First-principles data

| Formula | Space group | Method | Enthalpy of formation [eV per atom] | experiment |
|---|---|---|---|---|
| Te2O3F2 | P-1, triclinic | r²SCAN+D4 | -1.55 | - |
| lanthanum stannate pyrochlore | - | HSEsol | -2.73 | formation enthalpy -3091 kJ/mol, or -2.912 eV/atom (drop solution calorimetry with the oxides' enthalpies) |
| Nd3NTe3 | Pnma, orthorhombic | HSE06 hybrid DFT | -1.69 | - |
| Y3Ag4Sn4 | Immm | r2SCAN meta-GGA | -0.54 | - |
| MnFeB2 | Pmc21, orthorhombic | r2SCAN meta-GGA | -0.37 | - |
| YScSe3 | Cmcm, orthorhombic | r2SCAN meta-GGA | -2.06 | - |
| KVO3 | Pbcm | r2SCAN meta-GGA | -2.54 | formation enthalpy -1170 kJ/mol (orthorhombic) |
| Ca4Ni3C5 | C2/m, monoclinic | r2SCAN meta-GGA | -0.26 | - |
| Ca2In2S5 | Pnma, orthorhombic | r2SCAN meta-GGA | -1.46 | - |
| Sc6WO12 | R-3, rhombohedral | r2SCAN meta-GGA | -3.57 | formation enthalpy -6577.2 kJ/mol |
| RbGdSe2 | R-3m, rhombohedral | r2SCAN meta-GGA | -2.00 | - |
| Ba2YAg5S6 | C2/m | r2SCAN meta-GGA | -1.24 | - |